| Formula | Symmetry | System | Theory | Remark | Result | measured |
|---|---|---|---|---|---|---|
| Rh2Si | Pnma | - | DFT-LDA | - | volume 12.7 Å³/atom | - |
| MnWO4 | P2/c | - | PET-OMATPES (a learned potential that was trained on r2SCAN), at its own relaxed structure and not DFT's | - | formation energy -2.28 eV/atom | formation enthalpy -1305 kJ/mol (monoclinic, 298 K) |
| aluminum nitride | - | - | r2SCAN0 | - | static dielectric constant 7.8 | static permittivity 9.14 (wurtzite) |
| barium hexaboride | Pm-3m | - | vdW-DF2 | - | isotropic shear modulus 125 GPa; isotropic Young's modulus 289 GPa; isotropic Poisson's ratio 0.153; elastic constant C11 354 GPa; elastic constant C12 31.3 GPa; elastic constant C13 31.3 GPa | Young's modulus 385 GPa (298 K) |
| sodium metaborate | R-3c | - | r2SCAN+rVV10 | - | volume 10.5 Å³/atom | volume 11.08 Å³/atom (diffraction) |
| chromium gallium carbide | P6_3/mmc | - | RPBE | - | spin moment of Cr 0.86 μB | - |
| lacunar spinel V4GaS8 | F-43m | - | r2SCAN+rVV10 | - | bulk modulus 86 GPa | bulk modulus 116.3 GPa (single crystal, 295 K, single-crystal synchrotron X-ray diffraction in a diamond anvil cell) |
| europium(III) tungstate | C2/c | - | revPBE | - | formation energy -2.31 eV/atom | - |
| Ca2MgSi2O7 | P-421m | - | PBE+D3 | - | static dielectric constant 11.5 | static permittivity 11.7 (in the basal plane, 295 K, capacitance) |
| ferroelectric lithium niobate | R3c | - | r2SCAN0 | of the electrons alone, at long wavelengths | refractive index 2.08; birefringence 0.0605 | refractive index 2.2 (at 1060 nm, 298 K), size of the birefringence 0.09 (single crystal, at 589 nm) |
| beryllium aluminum silicate | P6/mcc | - | PBE0 | - | theoretical band gap 8.00 eV | band gap 8.9 eV (single crystal, 300 K, estimate from VUV reflection and luminescence excitation spectra) |
| β-cadmium tellurite | - | on the r2SCAN structure | G₀W₀@r2SCAN, plus r2SCAN's shift by spin-orbit coupling | - | theoretical least direct gap 4.42 eV | - |